DFT results

Sr2HfTiO6 (space group Amm2) by r2SCAN -> lattice constant a 7.960 Å, cell parameter along the b axis 5.712 Å, unit-cell edge length c 5.741 Å, ρ 6.331 g/cc, average nearest-neighbor distance 2.091 Å, smallest first-neighbour distance of oxygen 1.875 Å
Hf2ZrTiO8 (space group C222) by PBEsol -> lattice constant a 5.552 Å, cell parameter along the b axis 10.32 Å, unit-cell edge length c 5.561 Å, ρ 6.507 g/cc, average nearest-neighbor distance 2.000 Å, smallest first-neighbour distance of titanium 1.952 Å
copper by PBE -> lattice constant a 3.632 Å, ρ 8.810 g/cc, average nearest-neighbor distance 2.568 Å [expt.: a = 3.61 Å (cubic), density = 8.96 g/cm³ (fc cubic, 293 K)]
Hf3Si3N8 (space group R3) by PBEsol -> lattice constant a 9.133 Å, unit-cell edge length c 6.667 Å, ρ 7.569 g/cc, average nearest-neighbor distance 1.803 Å, smallest first-neighbour distance of hafnium 1.965 Å, longest center-to-vertex distance in the Hf coordination polyhedron 2.198 Å
Hf3S4Se2 (space group P-3m1) by PBE+D3(BJ) -> lattice constant a 3.637 Å, unit-cell edge length c 17.60 Å, ρ 6.768 g/cc, average nearest-neighbor distance 2.579 Å, smallest first-neighbour distance of selenium 2.650 Å, longest center-to-vertex distance in the Se coordination polyhedron 2.650 Å
GaGeSbTe4 (space group I-4m2) by PBEsol -> lattice constant a 5.897 Å, unit-cell edge length c 11.46 Å, ρ 6.456 g/cc, average nearest-neighbor distance 2.890 Å
Fe2MnNiB4 (space group Pm) by PBEsol -> lattice constant a 3.981 Å, cell parameter along the b axis 2.956 Å, unit-cell edge length c 5.307 Å, ρ 7.140 g/cc, average nearest-neighbor distance 1.947 Å, β angle of the conventional unit cell 90.36 °
Gd2NiCu4B4 (space group C2/m) by PBE+U -> lattice constant a 9.774 Å, cell parameter along the b axis 5.265 Å, unit-cell edge length c 6.454 Å, β angle of the conventional unit cell 121.2 °
Ti8CN3 (space group P2/m), under uniaxial strain of +3% in the [010] direction by r2SCAN -> lattice constant a 4.933 Å, cell parameter along the b axis 3.147 Å, unit-cell edge length c 9.851 Å, ρ 4.745 g/cc, average nearest-neighbor distance 2.069 Å, smallest first-neighbour distance of carbon 2.090 Å
Al3Ta3N8 (space group P-6), at 15 GPa by LDA -> lattice constant a 7.946 Å, unit-cell edge length c 3.197 Å, ρ 6.990 g/cc, average nearest-neighbor distance 1.832 Å, longest center-to-vertex distance in the Ta coordination polyhedron 1.935 Å, relative volume change -8.711 %
Mo6SbS8 (space group R-3) by PBEsol -> lattice constant a 9.079 Å, unit-cell edge length c 11.16 Å, ρ 5.963 g/cc, average nearest-neighbor distance 2.409 Å
InGa2Al3N6 (space group Cm), under biaxial strain of -1.2% in the (010) plane by PBE -> lattice constant a 11.78 Å, cell parameter along the b axis 3.247 Å, unit-cell edge length c 7.568 Å, ρ 4.980 g/cc, average nearest-neighbor distance 1.918 Å, smallest first-neighbour distance of gallium 1.926 Å
Zr2Ti4NbN7 (space group R-3m), under 6 GPa by PBE -> lattice constant a 3.073 Å, unit-cell edge length c 52.74 Å, ρ 6.522 g/cc, average nearest-neighbor distance 2.162 Å, smallest first-neighbour distance of zirconium 2.233 Å, longest center-to-vertex distance in the Zr coordination polyhedron 2.244 Å
wurtzite indium antimonide (space group P63mc), under biaxial strain of +0.5% in the (11-20) plane by PBE -> lattice constant a 4.694 Å, unit-cell edge length c 7.738 Å, ρ 5.344 g/cc, average nearest-neighbor distance 2.875 Å, smallest first-neighbour distance of antimony 2.875 Å, longest center-to-vertex distance in the Sb coordination polyhedron 2.890 Å [expt.: InSb (P63mc): a = 4.571, c = 7.522 Å (nanostructure, X-ray diffraction); unstrained InSb (zinc blende, F-43m): density = 5.74 g/cm³ (solid at melting point)]
TiSiC2 (space group P63mc), under 8 GPa by PBE -> lattice constant a 3.199 Å, unit-cell edge length c 10.23 Å, ρ 3.662 g/cc, average nearest-neighbor distance 1.900 Å, smallest first-neighbour distance of carbon 1.862 Å, longest center-to-vertex distance in the C coordination polyhedron 2.089 Å
CdInGaSe4 (space group I-4) by r2SCAN -> lattice constant a 5.803 Å, unit-cell edge length c 11.41 Å, ρ 5.296 g/cc, average nearest-neighbor distance 2.486 Å, smallest first-neighbour distance of selenium 2.424 Å, longest center-to-vertex distance in the Se coordination polyhedron 2.668 Å